{"compound": "orthorhombic Bi₂Ca", "space_group": "Cmcm, orthorhombic", "experiment": "volume = 30.82 Å³/atom (diffraction)", "method": "revPBE+D3(BJ)", "V/N [A^3/atom]": 29.4}
{"compound": "PbSn3O8", "space_group": "Cmmm", "method": "PBE", "V/N [A^3/atom]": 13.1}
{"compound": "cubic PbTe", "space_group": "Fm3̄m, cubic", "experiment": "volume = 33.36 Å³/atom (120 K, diffraction)", "method": "LDA", "V/N [A^3/atom]": 32.5}
{"compound": "orthorhombic CeCu₅LaNi₅", "space_group": "Amm2, orthorhombic", "method": "PBE", "V/N [A^3/atom]": 14.8}
{"compound": "trigonal Co₃Mn₃O₅S", "space_group": "P31m, trigonal", "method": "PBEsol", "remark": "not the ground state", "V/N [A^3/atom]": 10.4}
{"compound": "tetragonal Ba₂O₆SnZr", "space_group": "P4/mmm, tetragonal", "method": "PBE", "V/N [A^3/atom]": 14.8}
{"compound": "monoclinic Al₂CuPt", "space_group": "P2₁, monoclinic", "method": "PBEsol", "V/N [A^3/atom]": 13.9}
{"compound": "trigonal ordered Cd₀.₅Zn₀.₅S", "space_group": "P3m1, trigonal", "method": "PET-OMAD-S (machine-learned potential)", "V/N [A^3/atom]": 21.9}
{"compound": "diamond-cubic Ge", "space_group": "Fd-3m", "experiment": "volume = 22.63 Å³/atom (diffraction)", "method": "PET-OMat-S (machine-learned potential)", "V/N [A^3/atom]": 24.0}
{"compound": "triclinic HfO₈Ta₂W", "space_group": "P1̄, triclinic", "method": "PET-OMat-S (machine-learned potential)", "remark": "doubtful: it relaxed to a cell whose proportions differ from the given one's by over 8%", "V/N [A^3/atom]": 12.4}
{"compound": "hexagonal Al₃Ni₂PdY₃", "space_group": "P6̄, hexagonal", "method": "LDA", "V/N [A^3/atom]": 17.6}
{"compound": "MnAsPO6", "space_group": "P312", "method": "MACE-MPA-0 (machine-learned potential)", "V/N [A^3/atom]": 10.4}